DFT results

| crystal | symmetry | case | experiment | method | volume [Å³ per atom] |
|---|---|---|---|---|---|
| monoclinic Ga₅InSe₅S | No. 8 | pressure: 1 GPa | - | HSE06+D3(BJ) | 23.2 |
| monoclinic strontium titanate | No. 11 | under uniaxial strain of -1.5% in the [001] direction | unstrained SrTiO3 (Pm-3m): volume = 11.85 Å³/atom (diffraction) | PBEsol | 16.0 |